Simulation summary

## CaCd5P4 [P-3m1]
HSE06 results
computed band gap: 0.55 eV

## WMo2Se2Te4 [P-6m2], -4.5% biaxial strain in the (0001) plane
DD-PBE0 results
computed band gap: 0.59 eV

## AuPS<sub>2</sub> [Pm], (100) in-plane biaxial strain of +2%, no out-of-plane cell relaxation
HSE06+D3 results
computed band gap: 1.44 eV

## Li<sub>2</sub>AgAsS<sub>4</sub> [I-42m]
HSE06 results
computed band gap: 2.60 eV

## chalcopyrite AgAlSe<sub>2</sub>
HISS results
computed band gap: 2.79 eV
lab value: band gap 2.55 eV

## rhombohedral BiInK$_2$I$_6$ [R-3]
optB88-vdW results
computed band gap: 1.24 eV

## In<sub>3</sub>BP<sub>4</sub> [P-4m2]
r²SCAN results
computed band gap: 0.48 eV

## Ga3AsSb2 [P3m1]
HSE06 results
computed band gap: 0.00 eV

## CsTaO<sub>3</sub> [R-3]
revTPSS results
computed band gap: 4.38 eV

## Ti<sub>4</sub>AlC<sub>2</sub>As [P-6m2]
LDA results
computed band gap: 0.00 eV

## NaAgSeTe<sub>2</sub> [C2/c]
PBEsol results
computed band gap: 0.00 eV

## In<sub>3</sub>AlAs<sub>4</sub> [R3m], +2.4% strain along the [11-20] axis, no transverse cell relaxation
HSE06 results
computed band gap: 0.62 eV